ScNbO4 (P-4m2) / GW (G₀W₀@PBE) / calculated E_g (direct): 3.108 eV; vs experiment: ScNbO4 (monoclinic wolframite-type, P2/c): band gap 4.8 eV (powder, UV-vis diffuse reflectance)
GaAl3As3Sb (R3m) / r2SCAN+SOC / calculated E_g (direct): 0.365 eV